Calculated properties

| crystal | symmetry | system | theory | remark | result | measured |
|---|---|---|---|---|---|---|
| LiSr4Mg | I422 | +3% biaxial strain in the (100) plane | MACE-MPA-0 (machine-learned potential) | - | volume 44.7 Å³/atom | - |
| Ag2CuSn | Pm | - | PBEsol | - | volume 16.8 Å³/atom | - |
| orthorhombic Au4FeEr | Pmma, #51 | - | PBE | 4f levels left out | calculated gap between filled and empty bands at the mesh's k-points, which can be wider than the band gap (0 if under 0.1 eV) 0.00 eV | - |
| rock-salt niobium monocarbide | - | -1.5% (111) biaxial strain | MEAM (force field) | without LO-TO splitting | highest zone-center phonon frequency 541 cm-1 | unstrained NbC (Fm-3m): zone-centre TO phonon 17 THz (zone-centre optical mode, TO and LO not distinguished) |
| Pb2ZrTiO6 | P4mm | - | r2SCAN | - | calculated smallest direct gap 3.344 eV | - |
| orthorhombic zirconium germanate (ZrGeO4) | Cmmm, #65 | - | PBE | - | volume 11.4 Å³/atom | ZrGeO4 (I41/a): volume 10.41 Å³/atom (diffraction) |
| 4H-silicon carbide | - | -3.6% (0001) biaxial strain | PBE | - | hole mass (harmonic mean over directions) 0.751 m_e | unstrained SiC (4H, P63mc): hole mass 1 m_e (density-of-states) |
| monoclinic manganese chloride (MnCl2) | C2/m, #12 | -3% (001) biaxial strain | PBEsol | - | largest spin moment on one atom 4.276 μB | - |
| 3R-TaS2 | R3m | at 1 GPa | r2SCAN+D3(BJ) | - | density of states within about 0.2 eV of the Fermi level 0.736 states/eV per atom; mean Fermi velocity 2.740 10⁵ m/s | - |
| CdHgS2 | Pmn21 | - | PBEsol | - | volume 25.2 Å³/atom | - |
| orthorhombic Ba2SbVO6 | Amm2, #38 | - | r2SCAN | doubtful | mean electron effective mass 4.64 m_e | - |
| α-hafnium | - | - | PBE | - | lowest optical phonon at the zone centre (negative if imaginary) 81.71 cm⁻¹ | - |